Compound	Space group	System	Method	Calculated band gap [eV]	lab value
SrH2CdO2Cl2	No. 156	-	evGW0@r2SCAN	5.6	-
RuAl	P4/mmm	-	HSE03	0.0	RuAl (Pm-3m): band gap = 0 eV (metallic, no gap)
In3Al2P5	No. 119	+1% (001) biaxial strain	HISS	2.4	In3Al2P5 (alloy, P63mc): band gap = 2.23 eV (nanostructure, 300 K, photoluminescence)
PbGe3Sn2S2Se4	No. 38	-	DFT-HSE06	0.6	-
Fr2AgBiBr3Cl3	No. 42	-	optB88-vdW	1.5	-
MgCu2In	Fm-3m	-	DFT-HSE06	0.0	-
Li2CdGeSe2Te2	No. 5	-	B3PW91	2.3	-
PtNiGeSi	No. 26	-	HISS	0.0	-